rigid-ion Morse (force field) predicts that Ba2ZrTiO6 (Fm-3m) (+2% uniaxial strain along [001]) has a volume of 13.8 Å³ per atom. PET-OMat-S (machine-learned potential) predicts that Os₃Ga (P6₃/mmc) has a volume of 14.5 Å³ per atom. GFN1-xTB (tight binding) gives TaW₂MoS₈ (Pmm2) (uniaxial strain ∥ [100]: +0.8%) a volume of 17.1 Å³ per atom. r²SCAN gives GeSiO4 (P321) a volume of 16.6 Å³ per atom. PBEsol gives BaAl2PbO6 (P4/mmm) a volume of 11.2 Å³ per atom. r²SCAN gives TaSi₄C₅ (P3m1) ((0001) plane strained biaxially by +0.75%) a volume of 11.3 Å³ per atom. Experimentally, GaP (F-43m) has a volume of 20.24 Å³/atom (diffraction). PBE gives 3C-GaP a volume of 20.9 Å³ per atom. r²SCAN gives Ta₃Mo₃Co₇ (R3m) a volume of 12.9 Å³ per atom. SevenNet-l3i5 (machine-learned potential) gives SrZnOTe (Cmcm) a volume of 22.5 Å³ per atom. MACE-MPA-0 (machine-learned potential) predicts that Cd₆S₄TeSe (R3) has a volume of 28.5 Å³ per atom. As measured, unstrained GeS (Pnma) has a volume of 20.48 Å³/atom (diffraction). LDA predicts that orthorhombic GeS (uniaxial strain ∥ [001]: +1%) has a volume of 18.9 Å³ per atom. PET-OMAD-S (machine-learned potential) predicts that LiSbTe₂ (R3̄m) has a volume of 27.3 Å³ per atom.